{"compound": "tetragonal silver zinc fluoride (Ag₂ZnF₄)", "space_group": "I4/mmm", "method": "r²SCAN", "cell volume per atom [Å^3/atom]": 13.7}
{"compound": "trigonal vanadium tin platinum selenide (VSn₂PtSe₈)", "space_group": "P3m1", "system": "-0.8% uniaxial strain along [0001]", "method": "HSE", "largest local spin magnetic moment μ_spin [Bohr magnetons]": 1.565}
{"compound": "monoclinic niobium diarsenide", "space_group": "C2/m", "method": "DFT-LDA", "theoretical Eg [eV]": 0.00, "expt.": "band gap = 0 eV (a metal, no gap)"}
{"compound": "tetragonal ordered Ba₀.₅Sr₀.₅AuSF", "space_group": "P4mm", "method": "vdW-DF2", "cell volume per atom [Å^3/atom]": 21.9}
{"compound": "monoclinic Sc₅Sn₄ intermetallic", "space_group": "C2/m", "method": "HSE", "cell volume per atom [Å^3/atom]": 22.9}
{"compound": "orthorhombic beryllium silicon nitride", "space_group": "Pna2₁", "system": "+1.5% biaxial strain in the (001) plane, other dimensions held", "method": "PET-OMAD-S (machine-learned potential)", "strain energy Es [meV/atom]": 6.719, "avg. in-plane stress (+ = tension) [GPa]": 8.332}
{"compound": "rhombohedral As₂In₇PSb₄", "space_group": "R3m", "method": "PET-OMAD-S (machine-learned potential)", "compression modulus [GPa]": 46}
{"compound": "rutile iridium dioxide", "system": "+1.12% shear strain between [100] and [001]", "method": "HSE", "theoretical Eg [eV]": 0.00, "expt.": "unstrained IrO2 (rutile, P42/mnm): band gap = 0 eV (metallic, no gap)"}
{"compound": "ScPd3B", "space_group": "Pm-3m", "system": "on the lattice of LaPd3B", "method": "PBEsol+U", "DOS near EF (about ±0.2 eV) [states/eV per atom]": 0.785}
{"compound": "tetragonal lanthanum nickel indium silicide (La₂Ni₄InSi₃)", "space_group": "P4̄m2", "method": "r²SCAN", "cell volume per atom [Å^3/atom]": 17.1}
{"compound": "cubic lutetium lead carbide (Lu₃PbC)", "space_group": "Pm3̄m", "system": "on the lattice of Lu3SnC", "method": "GGA-PBEsol", "DOS near EF (about ±0.2 eV) [states/eV per atom]": 0.411, "Hill-averaged shear modulus GH [GPa]": 73.42, "Young's modulus (Voigt–Reuss–Hill average) [GPa]": 176.7, "elastic constant C11 [GPa]": 216.9, "elastic constant C12 [GPa]": 40.27, "elastic constant C44 [GPa]": 64.89}
{"compound": "hexagonal niobium(IV) telluride", "space_group": "P6₃/mmc", "system": "+2% biaxial strain in the (0001) plane, other dimensions held", "method": "DFT-LDA", "theoretical Eg [eV]": 0.00, "expt.": "unstrained NbTe2 (C2/m): band gap = 0 eV (a metal, no gap)"}